Computed values

RhPtNiAl₃ (space group P4mm, No. 99); DFT-PBEsol; average volume per atom: 13 Å3/atom
9R-BaRuO₃, -1.6% uniaxial strain along [0001]; HSE12s+SOC; average volume per atom: 14 Å3/atom [measured: unstrained BaRuO3 (R-3m): volume = 13.78 Å³/atom (diffraction)]
CdTlGaSe₂Te₂ (space group C2, No. 5); DFT-r2SCAN; theoretical density: 5.916 g/cm^3; ⟨dNN⟩: 2.561 angstrom; unit-cell edge length a: 8.623 angstrom; cell length b: 11.50 angstrom; unit cell dimension c: 6.199 angstrom; angle between the a and c axes of the conventional cell: 133.1 degrees
MgCd₄SeS₄ (space group I-4, No. 82); DFT-PBEsol; average high-frequency dielectric constant: 6.003; directionally averaged long-wavelength refractive index: 2.450
Mg₂SiO₄ (space group Fd-3m, No. 227); HSE12; computed energy gap: 7.5 eV [measured: Mg2SiO4 (forsterite, Pnma): band gap = 8.4 eV (single crystal)]
Ga₂Al₃O₈ (space group C2/m, No. 12); DFT-HSE06; electronic density of states near the Fermi level (within about 0.4 eV): 0.285 states/eV per atom
Li₂HfCl₆ (space group R-3, No. 148), -1% uniaxial strain along [11-20]; rVV10; lowest Γ-point phonon frequency excluding acoustic modes (imaginary reported as negative): 82.90 1/cm
GaB2N3 (space group P3m1); HSE12; computed energy gap: 4.4 eV
Nb₂Pd₃ (space group Immm, No. 71), -3% uniaxial strain along [010]; DFT-r2SCAN; maximum first-shell Nb–neighbour separation r_max: 3.057 angstrom; average lateral strain: 1.270 %
HfCu (space group P4/nmm, No. 129), on the lattice of HfPd; DFT-r2SCAN; ⟨dNN⟩: 2.764 angstrom; average distance from the Cu site to its 14 nearest neighbors: 3.011 angstrom
Ta₂Ir (space group I4/mmm, No. 139), on the lattice of Zr2Ir; DFT-r2SCAN; basal-plane resistivity scaling figure of merit (ρ0λ): 7.522 10⁻¹⁶ Ω m²; bulk resistivity × MFP, c direction: 10.95 10⁻¹⁶ Ω m²
HfTiIr4Zn2 (space group P4/mmm); DFT (LDA) (remark: doubtful: it includes the strain energy of another functional's geometry); enthalpy of formation: -0.7 eV/atom